## cubic ordered GaSb$_{0.25}$P$_{0.75}$ [P-43m]
DFT (LDA) results
atomic volume: 21.5 Å^3/atom

## α-germanium(II) selenide, 2D slab, 2L
optB88-vdW results
E$_{vac}$ − E$_{VBM}$: 4.74 eV
experiment: GeSe (orthorhombic (GeS-type, Pnma)): ionisation energy 5.47 eV (photoemission)

## tetragonal rutile vanadium(IV) oxide, (100) facet, film 4.5 angstroms in thickness
DFT-PBEsol results
vacuum work function: 5.41 eV
experiment: VO2 (P21/c): work function 4.81 eV

## trigonal NbTaSrBa$_3$O$_9$ [P3m1]
DFT-r2SCAN results
crystal density: 6.492 g cm⁻³
avg. NN distance r$_{NN}$: 2.175 Å
lattice parameter a: 5.964 Å
c lattice constant: 7.617 Å
mean bond length at the Nb site for 3-fold coordination: 1.890 Å
mean bond length at the Ta site for 3-fold coordination: 1.911 Å

## monoclinic HfSSe [Cm], 2D slab, 2L
PBE+D3(BJ) results
E$_{vac}$ − E$_{VBM}$: 5.73 eV

## tetragonal GaIn$_2$Cu$_3$Se$_6$ [P-4m2], neutral vacancy on the In sublattice, periodic cell with 24 atoms
DFT-PBEsol results
calculated highest occupied to lowest unoccupied eigenvalue gap: 0.000 eV

## strontium iron arsenide, (101) surface slab, thickness of about 8 Å, with substitution of the outermost As by Bi
DFT-PBE results
average DOS within approximately ±0.2 eV of the Fermi level: 0.806 states/eV per atom
spin polarization P close to the Fermi level: -1.46 %
max. atomic spin moment m$_s$: 2.250 μ_B

## hexagonal ordered Hg$_{0.5}$Zn$_{0.5}$Se [P6$_3$mc], (10-10) facet, film 7.3 angstroms in thickness
DFT-PBE results
avg. NN distance r$_{NN}$: 2.484 Å
height difference between the highest and lowest nuclei in the film: 6.953 Å
minimum nearest-neighbour distance: 2.344 Å

## CuPt-ordered InAs$_{0.5}$Sb$_{0.5}$ [R3m], (11-20) facet, film 6.6 angstroms in thickness
DFT (LDA) results
surface formation energy: 0.58 J/m2

## monoclinic ordered Sn$_{0.5}$Ge$_{0.25}$Si$_{0.25}$O$_2$ [C2/m]
RPBE results
atomic volume: 10.9 Å^3/atom

## monoclinic ordered GeS$_{0.5}$Te$_{0.5}$ [Cm], neutral vacancy on the Ge sublattice (site 2 of 2), -2% biaxial strain in the (100) plane (hexagonal {0001}), 36-atom supercell, referenced to the pure elements
MACE-MPA-0 (machine-learned potential) results
remark: doubtful: it relaxed to a cell whose proportions differ from the given one's by over 8%
energy of formation: -0.04 eV

## cubic nickel diarsenide [Fm-3m]
DFT-PBEsol results
average DOS within approximately ±0.2 eV of the Fermi level: 0.297 states/eV per atom

## MoPt2-type Pt$_2$V [Immm], (010) facet, film 5.7 angstroms in thickness
DFT-PBEsol results
average DOS within approximately ±0.2 eV of the Fermi level: 1.409 states/eV per atom

## Fe2TeO6 [P42/mnm], (001) surface, 17.9 Å film
PBE+U results
remark: not the ground state
total magnetic moment per atom: 1.11 Bohr magnetons per atom

## elemental ruthenium, (0001) facet, film 10.6 angstroms in thickness
r²SCAN+SOC results
remark: doubtful: it includes the strain energy of another functional's geometry
surface formation energy: 2.82 J/m2

## monoclinic Ga$_2$BeO$_4$ [P2$_1$/m]
HSE06+D4 results
calculated band-gap energy: 4.39 eV

## Al5P2As3 [I-4m2], (100) surface, 4.0 Å film
DFT-PBEsol results
calculated band-gap energy: 1.90 eV

## monoclinic ordered Ta$_{3.5}$Nb$_{0.5}$CN [Pm]
PET-OMat-S (machine-learned potential) results
bulk elastic modulus: 243 GPa

## hafnon (hafnium(IV) silicate), P atom occupying an O lattice site, substituted fraction x = 1/24
DFT-r2SCAN results
remark: doubtful: it includes the strain energy of another functional's geometry
substitutional energy: 9.05 eV

## trigonal ordered Al$_{0.75}$Ga$_{0.25}$Te$_{0.5}$Se$_{0.25}$S$_{0.25}$ [P3m1]
HSEsol results
remark: doubtful: it includes the strain energy of another functional's geometry
energy relative to the composition-weighted average of Ga$_4$Te$_2$SeS and Al$_4$Te$_2$SeS in their P3m1 forms: -23.04 meV atom⁻¹

## rhombohedral iron platinum [R-3m]
SevenNet-l3i5 (machine-learned potential) results
atomic volume: 14.3 Å^3/atom
experiment: FePt (P4/mmm): volume 13.80 Å³/atom (diffraction)

## hexagonal In$_5$Mg [P-62m], (10-10) facet, film 15.1 angstroms in thickness
DFT-r2SCAN results
remark: doubtful: it includes the strain energy of another functional's geometry
surface formation energy: 0.34 J/m2

## polar orthorhombic zirconium(IV) oxide, (100) facet, film 5.3 angstroms in thickness
DFT-PBE results
avg. NN distance r$_{NN}$: 2.018 Å
height difference between the highest and lowest nuclei in the film: 4.546 Å
minimum nearest-neighbour distance: 2.012 Å

## monoclinic ordered Hf$_{0.5}$Zr$_{0.5}$O$_2$ [P2$_1$/m], (010) facet, film 7.1 angstroms in thickness
PBE0@PBE results
calculated smallest direct gap: 6.363 eV

## monoclinic PdPt$_3$Ge$_2$Si$_2$ [Pm], Al atom occupying a Ge lattice site (next to 2 Ge, 2 Pd and 4 Pt), x_Al = 12.5%
DFT-r2SCAN results
lattice parameter a: 5.664 Å
unit cell dimension b: 3.616 Å
c lattice constant: 6.115 Å
average bond length at the dopant site (8 nearest neighbors): 2.660 Å
relative variation of the volume per atom: -0.458 %

## corundum-type diindium trioxide [R-3c]
r²SCAN+D4 results
remark: doubtful: it includes the strain energy of another functional's geometry
formation enthalpy: -1.87 eV per atom
experiment: formation enthalpy -925.92 kJ/mol, or -1.9193 eV/atom (α, 298 K)

## tetragonal RbCsSe [P4/nmm]
DFT-PBEsol results
atomic volume: 44.8 Å^3/atom

## orthorhombic Cu$_2$MoTi [Pmn2$_1$]
DFT-PBE results
calculated band-gap energy: 0.00 eV

## orthorhombic ordered Mg$_{0.25}$Zn$_{0.75}$O [Imm2], (100) facet, film 3.5 angstroms in thickness
DFT-PBEsol results
surface formation energy: 1.11 J/m2

## tetragonal Al$_3$NiRu [I4mm], (110) facet, film 4.3 angstroms in thickness
DFT-r2SCAN results
average DOS within approximately ±0.2 eV of the Fermi level: 0.534 states/eV per atom

## antiferrodistortive strontium titanium trioxide
DFT-PBEsol results
lattice parameter a: 5.489 Å
c lattice constant: 7.813 Å
experiment: a = 5.507, c = 7.796 Å (50 K)

## orthorhombic ditantalum silicide [Ibam], As atom occupying a Si lattice site, -1% biaxial strain in the (100) plane, 1/8 doping
DFT-PBE results
remark: doubtful: it includes the strain energy of another functional's geometry
substitutional energy: 1.03 eV